Computed values

crystal & space group & system & functional & remark & result & measured \\
\hline
(3 2 1) quadruple perovskite AgCu$_{3}$V$_{4}$O$_{12}$ surface & - & - & DFT (r2SCAN) & perhaps lowered by a distortion & surface formation energy 0.8 J m-2 & - \\
dititanium trisulfide & C2/m & spin-paired calculation & DFT (r2SCAN) & - & modulus of rigidity 60.7 GPa; Young's modulus 148 GPa & - \\
ordered MgTe$_{0.75}$Se$_{0.25}$ & P$\bar{4}$m2 & - & hybrid DFT (HSE06) & - & calculated E$_{g}$^dir 3.06 eV & - \\
CaCu5-type YFe$_{5}$ & - & - & DFT (r2SCAN) & - & magnetic moment 2.0 μB per atom & - \\
Th$_{3}$As$_{2}$N$_{2}$ & C2/m & - & DFT (r2SCAN) & - & magnetic moment 0.0 μB per atom & - \\
(0 0 1) KIrAs surface & P4/nmm & - & r²SCAN+rVV10 & - & workfunction 2.6 eV & - \\
CoC4H2O4·3H2O & Cc & - & r²SCAN+rVV10 & - & ΔH$_{f}$ -0.9 eV atom⁻¹ & - \\
Te & P3121 & - & hybrid DFT (HSE06) & - & calculated energy band gap 0.8 eV & band gap 0.33 eV \\